Computed values

We ran PET-MAD-S 1.6 (machine-learned potential) on orthorhombic Hf$_{2}$Zr$_{4}$Si$_{3}$ (space group Amm2) and found that its transverse speed of sound in a polycrystal is 2.925 km/s and its elastic Debye temperature is 359.7 K. When trigonal K$_{2}$NbCl$_{6}$ (potassium hexachloroniobate(IV)) (space group P-3m1) is calculated with HISS+SOC, the density of states within about 0.2 eV of the Fermi level is 0.543 states/eV per atom. When a neutral Al-on-Ni antisite (site 2 of 3) in orthorhombic RhCo$_{2}$Ni$_{3}$Al$_{6}$ (space group Amm2) (simulation box of 24 atoms) is calculated with r²SCAN (remark: doubtful: the cells may be in different spin or electronic states, so their differences needn't come from the stated change), the density of states within about 0.4 eV of the Fermi level is 0.361 states/eV per atom. We ran r2SCAN+SOC on a neutral vacant Ir site (site 2 of 2) in trigonal Mg$_{3}$Ir$_{2}$ZnSi$_{2}$ (space group P3m1) (simulation box of 32 atoms) (remark: doubtful) and found that its density of states within about 0.4 eV of the Fermi level is 0.174 states/eV per atom. When tetragonal Mg$_{4}$Pt$_{5}$Cu (110) (space group P4/mmm) (8.3 Å slab) is calculated with PBEsol (remark: doubtful), the density of states within about 0.2 eV of the Fermi level is 0.355 states/eV per atom. We ran HSEsol on monoclinic Al$_{4}$PAsSb$_{2}$ (010) (space group Cm) (10.4 Å slab) and found that its theoretical band gap is 1.22 eV. When Ge incorporated on the Te sublattice in hexagonal gallium telluride (1 out of 16) is calculated with HSE06+D3(BJ), the theoretical widest gap near the Fermi level is 0.934 eV and the theoretical gap between filled and empty levels is 0.934 eV. Experiment gives GaTe (P63/mmc) a smallest direct gap of 1.45 eV (film, optical transmission). We ran rev-vdW-DF2 on cubic Sc$_{3}$Sn (111) (space group Pm-3m) (5.1 Å slab) (remark: doubtful: it includes the strain energy of another functional's geometry) and found that its surface energy is 1.22 J/m². We ran HSE12 on triclinic Na$_{2}$Li$_{2}$HfO$_{4}$ (space group P-1) and found that its median energy of the optical transitions is 11.08 eV. We ran r²SCAN on monoclinic ZnCd$_{2}$Hg$_{4}$STe$_{6}$ (space group Cm) and found that its volume is 32.9 Å³ per atom. We ran TM on Fe10CoPd (space group C2/m) and found that its density of states within about 0.4 eV of the Fermi level is 0.688 states/eV per atom, its spin polarisation near the Fermi level is -29.76 % and its largest spin moment on one atom is 2.782 μB. We ran GFN1-xTB (tight binding) on a neutral vacant Si site (site 3 of 6) in monoclinic SnSi$_{3}$C$_{2}$Ge$_{2}$ (space group Pm) (simulation box of 32 atoms) and found that its density of states within about 0.4 eV of the Fermi level is 0.212 states/eV per atom. We ran PBEsol on the (101) surface of RuNi2Al3 (space group P4/mmm) (8.4 Å film) and found that its work function is 4.50 eV. We ran PBEsol on rhombohedral K$_{4}$ZnP$_{2}$ (space group R-3m) and found that its energy of formation is -0.38 eV per atom. When cubic HfRuFeGa (110) (space group F-43m) (4.3 Å slab) is calculated with HSE06, the net moment is 0.67 μB per atom. When Zr substituting for Ti in Ti2VAu (space group P42/mmc) (1 in 16) is calculated with r²SCAN, the density of states within about 0.4 eV of the Fermi level is 0.964 states/eV per atom. When triclinic Cd$_{4}$Hg$_{2}$MgZnTe$_{8}$ (space group P1) is calculated with vdW-DF3-opt1, the volume is 33.8 Å³ per atom. We ran PBEsol on trigonal Sr$_{6}$Sn$_{2}$O (space group P-3m1) and found that its lattice constant a is 7.300 Å, its lattice constant c is 6.021 Å, its density is 4.656 g/cm³, its mean distance to the nearest neighbour is 2.787 Å and its mean distance from Sr to its nearest neighbour is 2.548 Å. When a neutral vacant Ru site (site 3 of 4) in tetragonal TaRu$_{2}$RhAl$_{2}$ (space group P4mm) (48-atom supercell, referenced to the pure elements) is calculated with PBEsol (remark: doubtful), the defect formation energy is 1.56 eV. When rhombohedral Sc$_{4}$IrCu$_{2}$Zn (10-10) (space group R-3m) (5.3 Å slab) is calculated with N12, the density of states within about 0.2 eV of the Fermi level is 0.959 states/eV per atom. When orthorhombic BaAg$_{2}$GeS$_{4}$ (space group I222) is calculated with HISS, the theoretical band gap is 2.17 eV. In the lab, BaAg2GeS4 (tetragonal, I-42m) shows a band gap of 2.02 eV. When Zn substituting for Cu in CuSbTe (space group Pnma) (1 in 8) is calculated with HSE06, the substitution energy is 0.19 eV. When tetragonal MgHg$_{2}$Zn$_{2}$Se$_{5}$ (100) (space group I-4m2) (6.2 Å slab) is calculated with PBEsol+D3(BJ) (remark: doubtful: it includes the strain energy of another functional's geometry), the surface energy is 0.57 J/m². When the (110) surface of Au5In (space group P2/m) (11.4 Å film) is calculated with PBEsol (remark: doubtful: the cells may differ in a second way, such as a distortion that only some of them made, so their differences needn't come from the stated change), the density of states within about 0.2 eV of the Fermi level is 0.281 states/eV per atom. We ran PBEsol on the (110) surface of TaRu2Fe (space group Fm-3m) (8.6 Å film) and found that its net moment is 0.94 μB per atom. When tetragonal MgRh$_{4}$ZnGa$_{2}$ (space group P4/mmm) is calculated with HISS, the density of states within about 0.4 eV of the Fermi level is 0.215 states/eV per atom. When a neutral Y vacancy in YRuIn3 (space group Pm-3m) (30-atom cell) is calculated with r²SCAN, the density of states within about 0.4 eV of the Fermi level is 0.476 states/eV per atom. When the (010) surface of Ba2Si (space group Pnma) (7.9 Å film) is calculated with r²SCAN, the surface energy is 0.53 J/m². We ran LDA on tetragonal Fe$_{3}$B$_{2}$ (space group P4/mbm) and found that its net moment is 0.97 μB per atom. When a 2D form of monoclinic SnPt$_{3}$S$_{8}$ (space group P2/m) (3 layers thick) is calculated with HSE06+D3, the mean distance to the nearest neighbour is 2.384 Å, the height between the outermost atoms is 14.01 Å and the mean spacing of the layers is 5.586 Å. When the (110) surface of Sr3Zn2Sn4 (space group C2/m) (8.7 Å film) is calculated with LDA (remark: doubtful: it includes the strain energy of another functional's geometry), the surface energy is 0.82 J/m². When Y substituting for Ba (site 1 of 2) in BaTiO3 (space group C2221) (1 in 6) is calculated with SOGGA (remark: doubtful: the moment doesn't fit the electron count, so bands are partly filled on this k-mesh), the net spin moment of the cell is 0.827 μB and the largest spin moment on one atom is 0.307 μB.